Within r2SCAN, the (100) facet of tetragonal La4InTe3 (space group I4/mmm) (16.0 Å film) is found to have a calculated band-gap energy of 0.00 eV.
Within HSE06, trigonal KLi2AcBi2 (space group P-3m1) is found to have a calculated band-gap energy of 1.05 eV.
Within HSE06, orthorhombic Pb8Se3S3Te2 (space group F222) (remark: doubtful: the cell's symmetry or starting geometry may have kept it from a lower structure) is found to have a calculated band-gap energy of 0.62 eV.
Within HSE06, triclinic BaCuO4 (space group P-1) is found to have a calculated band-gap energy of 2.20 eV.
Within r2SCAN+rVV10, beta-vanadium pentoxide is found to have a calculated band-gap energy of 1.84 eV. When V2O5 (orthorhombic layered (Pmmn)) is measured, the optical gap is 2.38 eV (optical reflectance).
The (001) facet of cubic PbTe2 (space group Pa-3) (3.8 Å film) was studied in HSEsol, where its calculated band-gap energy equals 0.00 eV.
The (10-11) facet of AlB2-type titanium diboride (space group P6/mmm) (10.1 Å film) was studied in HSE06, where its calculated band-gap energy equals 0.00 eV. In the lab, bulk TiB2 (P6/mmm) shows a band gap of 0 eV (a metal, no gap).
Within LDA, orthorhombic ZrSSe (space group Pmn21) is found to have a calculated band-gap energy of 0.61 eV. Experiment gives ZrSSe (P-3m1) a band gap of 1.46 eV (single crystal, n-type, approximate).
The (11-20) facet of rhombohedral SrCaNF (space group R3m) (5.4 Å film) was studied in r2SCAN+SOC, where its calculated band-gap energy equals 0.61 eV.
rhombohedral ScInS2 (space group R-3m) was studied in LAK, where its calculated band-gap energy equals 0.86 eV.
Within HSE06, orthorhombic SrSn2Te3 (space group Immm) is found to have a calculated band-gap energy of 1.01 eV.
The (110) facet of tetragonal Ca4ZrPd5 (space group P4/mmm) (9.7 Å film) was studied in HSE06, where its calculated band-gap energy equals 0.00 eV.
Within HISS, monoclinic Ba4SrAu (space group P21/m) is found to have a calculated band-gap energy of 0.00 eV.
Within HSE06, a (001) surface slab of Ni3Bi2Te2 (about 12 Å thick (on the ordered crystal's own axes), with P for the outermost Bi) is found to have a calculated band-gap energy of 0.00 eV.
Within HISS+SOC, tetragonal LaScP (space group I4/mmm) is found to have a calculated band-gap energy of 0.00 eV.
The (010) surface of RhSbO4 (space group P21/c) (9.2 Å film) was studied in PBEsol, where its calculated band-gap energy equals 0.26 eV.